Calculated properties

ZrTi₄N₅ [Immm]
functional: PET-MAD-S 1.6 (machine-learned potential)
bulk modulus: 244 GPa

Heusler Co₂MnGe
functional: PET-OMat-S (machine-learned potential)
bulk modulus: 201 GPa

TiCo [Pm-3m]
functional: PET-OMat-S (machine-learned potential)
remark: not the ground state
bulk modulus: 146 GPa
experiment: bulk modulus 154 GPa

B2 AlFe
functional: PET-OMat-S (machine-learned potential)
bulk modulus: 166 GPa
experiment: bulk modulus 138 GPa (298 K, isothermal)

Al4PN3 [P-43m]
functional: PET-OMAD-S (machine-learned potential)
bulk modulus: 158 GPa

Mn3Co3Sn2 [P-4m2]
functional: PET-OMat-S (machine-learned potential)
bulk modulus: 118 GPa

PtAu [P-6m2]
functional: DFT (PBEsol)
bulk modulus: 226 GPa

Ni₆FeMn [Pmm2]
functional: MEAM (force field)
bulk modulus: 178 GPa

Ga₄Se₃S [R3m]
functional: PET-OMat-S+D3(BJ) (machine-learned potential)
bulk modulus: 32 GPa

HgZnS2 [P3m1]
functional: DFT (PBE)
bulk modulus: 57 GPa

MgO [F-43m], on the lattice of ZnO
functional: DFT (LDA)
bulk modulus: 139 GPa
experiment: unstrained MgO (periclase, Fm-3m): bulk modulus 163 GPa

HfMoN [Pmn21]
functional: PET-OMAD-S (machine-learned potential)
bulk modulus: 233 GPa